First-principles data

Ag3AsO4 [R3c], -1% uniaxial strain along [11-20] by hybrid DFT (HSE06) => atomic volume 14.8 Å³ per atom; vs experiment: unstrained Ag3AsO4 (P-43n): volume = 14.31 Å³/atom (diffraction)
chalcopyrite magnesium germanium phosphide by DFT (LDA) => atomic volume 21.5 Å³ per atom
CoPtNi<sub>2</sub>Si<sub>5</sub> [Imm2], +1.5% (001) biaxial strain by PET-OMat-S (machine-learned potential) => E<sub>strained</sub> − E<sub>unstrained</sub> 2.115 meV atom⁻¹, half-trace of the in-plane stress tensor (compression negative) 1.650 GPa
Ce2O2Cl5 [Cmmm], -2.25% biaxial strain in the (010) plane by hybrid DFT (HSE06) => computed E<sub>g</sub> 0.00 eV
Zr<sub>6</sub>CN<sub>4</sub>O [C2], +3% (001) biaxial strain by DFT-PBEsol => N(E) within ~0.4 eV of E<sub>F</sub> 0.316 states/eV per atom, E<sub>strained</sub> − E<sub>unstrained</sub> 28.73 meV atom⁻¹, half-trace of the in-plane stress tensor (compression negative) 12.34 GPa
dreyerite (bismuth vanadate), -2.4% (001) biaxial strain by DFT-PBEsol => m<sub>e</sub>* 1.00 m_0
yttrium fluoride (YF<sub>3</sub>) [P6<sub>3</sub>/mmc] by AM05+U => computed E<sub>g</sub> 7.48 eV
BaCaN<sub>4</sub> [C2], under +3% shear between [001] and [010] by OFR2 => N(E) within ~0.2 eV of E<sub>F</sub> 0.459 states/eV per atom
Ti2W3Ni [C2], at 4 GPa by DFT (r2SCAN) => lattice constant a 5.212 Å, lattice parameter b 7.966 Å, lattice parameter c 5.019 Å, volumetric mass density 12.93 g/cm^3, avg. NN distance r<sub>NN</sub> 2.600 Å, shortest Ti nearest-neighbour distance 2.598 Å
GaAl<sub>4</sub>PAs<sub>4</sub> [Imm2] by DFT (r2SCAN) => longitudinal acoustic velocity (polycrystalline average) 6.113 km/s, v<sub>t</sub> (polycrystal) 3.524 km/s, Debye temperature from elastic constants 413.6 K
PbMn<sub>2</sub>F<sub>6</sub> [P-31m], spin-unpolarized by optB88-vdW => energy relative to the FM-initialized state 2502 meV per Mn atom
Sc<sub>4</sub>As<sub>2</sub>Se<sub>3</sub> [C2/m] by SevenNet-0 (machine-learned potential) => atomic volume 22.8 Å³ per atom